Br1 Cd1 Cl2 Rb1 [P4/mmm, no. 123]; DFT (PBEsol); formation energy -1.42 eV/atom
Pb2 Sr1 Te3 [P-3m1, no. 164]; SCAN; onset of strong absorption (10 per μm) 2.022 eV; reflectance at 589 nm 47.04 %; refractive index at 589 nm 5.264; extinction coefficient at 589 nm 0.720; refractive index at 193 nm 0.875; extinction coefficient at 193 nm 1.281
beta-USi2 [P6/mmm, no. 191], +2% biaxial strain parallel to (10-10); DFT (PBEsol); lowest optical phonon at the zone centre (negative if imaginary) 172.4 cm⁻¹
Mo4 S1 Se3 Te4 [Cm, no. 8], at a pressure of 6 GPa; DFT-LDA; calculated band gap 0.20 eV
CCl2OS [P21/c]; r2SCAN+D3(BJ); volume 21.4 Å³/atom; vs lab value: volume = 22.16 Å³/atom (130 K, diffraction)
Al2 Co4 Ga1 Mn1 [Pmmm, no. 47]; PET-OMat-S (machine-learned potential); lowest optical phonon at the zone centre (negative if imaginary) 97.83 cm⁻¹
ZnHgSSe [P3m1], -4.5% biaxial strain in the (10-10) plane; Stillinger-Weber (force field); lowest optical phonon at the zone centre (negative if imaginary) 66.25 cm⁻¹
Co1 S5 U2 [C2/c, no. 15], +4.5% (001) biaxial strain, out-of-plane dimension fixed; DFT (PBEsol); net magnetic moment 0.62 μB/atom
Ba3 O7 Sn2 [Cmmm, no. 65]; DFT (r2SCAN); volume 15.7 Å³/atom
D03 Fe3Si, uniaxial [001] strain of -2.4%; DFT-LDA; density of states within about 0.2 eV of the Fermi level 1.087 states/eV per atom; mean Fermi velocity 1.678 10⁵ m/s; spin polarisation near the Fermi level 39.62 %; largest spin moment on one atom 2.312 μB; vs lab value: unstrained Fe3Si (Fm-3m): ordered moment = 2.4 μB (for Fe)
Pb2KCuS2F2 [P-4m2]; HSE12; calculated band gap 2.66 eV
Ag1 Cu2 Ir3 [P3m1, no. 156], +1% biaxial strain parallel to (10-10); MACE-MPA-0 (machine-learned potential); energy relative to the unstrained cell 2.989 meV/atom; mean in-plane stress, positive in tension 3.283 GPa